Computed values

[HISS] thiourea (CH4N2S) phase VI, under an applied pressure of 3 GPa (remark: doubtful: the result may have an error that comes from the set-up or the analysis): electron effective mass = 1.64 electron masses
[MACE-MPA-0 (machine-learned potential)] Rb2MoOCl5 in I4mm (remark: doubtful: it relaxed to a cell whose proportions differ from the given one's by over 8%; without LO-TO splitting): highest zone-center phonon = 875 cm⁻¹
[SG4] TlVN2 in Fd-3m: electron effective mass = 0.22 electron masses
[GLLB-SC] alpha-krypton difluoride, under an applied pressure of 0.5 GPa (remark: doubtful: the differences between the cells may be largely numerical noise or rounding): hole mass (harmonic mean over directions) = 3.956 m_e
[PET-OMat-S (machine-learned potential)] Rh4AgCu in Amm2, fixed Co4AgCu cell: shear modulus (Hill average) = 120.2 GPa, Young's modulus (Hill average) = 329.6 GPa, Poisson's ratio (Hill average) = 0.371, longitudinal speed of sound in a polycrystal = 6.659 km/s, transverse speed of sound in a polycrystal = 3.016 km/s, elastic Debye temperature = 439.7 K
[GGA-PBEsol] YCuZnIn2 in I4mm: formation energy = -0.33 eV per atom
[GGA-PBEsol] AgInTe2 in I-42d: elastic constant C44 = 20.23 GPa, Poisson's ratio (Hill average) = 0.353, longitudinal speed of sound in a polycrystal = 3.259 km/s, transverse speed of sound in a polycrystal = 1.551 km/s, elastic Debye temperature = 162.0 K; vs observed: longitudinal speed of sound = 3.125 km/s (polycrystal, 295 K, ultrasonic pulse-echo), transverse speed of sound = 1.516 km/s (diamond-like, ceramic, ultrasonic resonance interference), Debye temperature = 156 K (chalcopyrite, calorimetric, 0 K value, low-temperature specific heat)
[GGA-PBEsol] SrZnSSe in R3m: volume = 22.2 Å³ per atom
[TASK] antifluorite potassium hexachlororhenate in Fm-3m, uniaxial strain ∥ [001]: +1.5% (remark: not the ground state): magnetic moment = 0.33 μB per atom
[MS-PBEl] Nb3W5 in Im-3m, -2.4% (001) biaxial strain: calculated band gap = 0.00 eV
[r²SCAN] TaV2 in Cmmm, uniaxial strain ∥ [100]: +1.6%, transverse dimensions constant: density of states within about 0.2 eV of the Fermi level = 1.553 states/eV per atom, energy relative to the unstrained cell = 2.983 meV/atom, uniaxial stress, positive in tension = 3.916 GPa
[GW (G₀W₀@r²SCAN)] trirutile LiNbWO6: onset of strong absorption (10 per μm) = 4.623 eV, reflectance at 589 nm = 15.61 %, refractive index at 589 nm = 2.306, extinction coefficient at 589 nm = 0.000, refractive index at 193 nm = 2.254, extinction coefficient at 193 nm = 1.568
[PET-OMAD-S (machine-learned potential)] Rh2Al2Sn in P-3m1: elastic constant C44 = 46.18 GPa, Poisson's ratio (Hill average) = 0.329, longitudinal speed of sound in a polycrystal = 5.404 km/s, transverse speed of sound in a polycrystal = 2.726 km/s, elastic Debye temperature = 357.0 K
[r²SCAN] Ca2BiNbO6 in C2/m, uniaxial strain ∥ [010]: -3%, transverse dimensions constant: calculated smallest direct gap = 2.349 eV
[r²SCAN+rVV10] As2SbTe3 in P-3m1: lattice constant a = 4.114 Å, lattice constant c = 23.54 Å, density = 6.301 g/cm³, mean distance to the nearest neighbour = 2.873 Å
[MVS] α-cadmium diphosphide, +2% (100) biaxial strain, out-of-plane dimension fixed: electron effective mass = 0.53 electron masses
[PET-OMat-S (machine-learned potential)] Cu2InSn in Pmmn, input structure: Pmmn, No. 59 (remark: without LO-TO splitting): highest zone-center phonon = 227 cm⁻¹
[r²SCAN] Y5LiIn4 in P4/mmm, under an applied pressure of 4 GPa: change in volume = -6.207 %
[HSE] HgIn4Sb4S in R3m (remark: doubtful: it includes the strain energy of another functional's geometry): formation energy = -0.23 eV per atom
[optPBE-vdW] alpha-mercury sulfide, under an applied pressure of 1 GPa: calculated smallest direct gap = 1.272 eV; vs observed: HgS (red HgS, P3121) at ambient pressure: band gap = 2.1 eV
[r²SCAN] LiScZr2O6 in R3: electron effective mass = 2.08 electron masses
[SevenNet-0 (machine-learned potential)] Co2Pt7 in P-31m: lowest optical phonon at the zone centre (negative if imaginary) = 44.30 cm⁻¹
[HSE] ScIrCoGe in F-43m, under an applied pressure of 20 GPa: density of states within about 0.2 eV of the Fermi level = 0.214 states/eV per atom, spin polarisation near the Fermi level = 84.56 %, largest spin moment on one atom = 1.451 μB
[GGA-PBEsol] Na4CdAs2 in R-3m, +1.2% (0001) biaxial strain: calculated band gap = 0.42 eV